At the DFT (LDA) level, dibismuth tetroxide (#15) (+2% uniaxial strain along [001]) shows a volume of 14.1 Å³ per atom. When unstrained BiO2 (C2/c) is measured, the volume is 13.98 Å³/atom (diffraction).

At the HSE03 level, TaNbInC (#187) shows a volume of 15.6 Å³ per atom.

According to AM05, Hf4CoAl (#97) has a volume of 18.3 Å³ per atom.

According to DFT-r2SCAN, KNaTeBr6 (#149) has a volume of 36.6 Å³ per atom.